Simulation summary

Measurements on GeTe (Fm-3m) find a volume of 27.16 Å³/atom (diffraction).
Task: estimate the r2SCAN result for GeTe in P2_13, no. 198.
Answer: volume per atom 28 Å3/atom

Q: What does r2SCAN give for orthorhombic LaYO3 in Pnma?
A: The volume per atom is 15 Å3/atom.

Q: What does r2SCAN give for NaCaNd3GeS4 in Cm?
A: The volume per atom is 25 Å3/atom.

Q: What does r2SCAN give for Zr4Ti7SbO24 in P1, no. 1?
A: The volume per atom is 11 Å3/atom.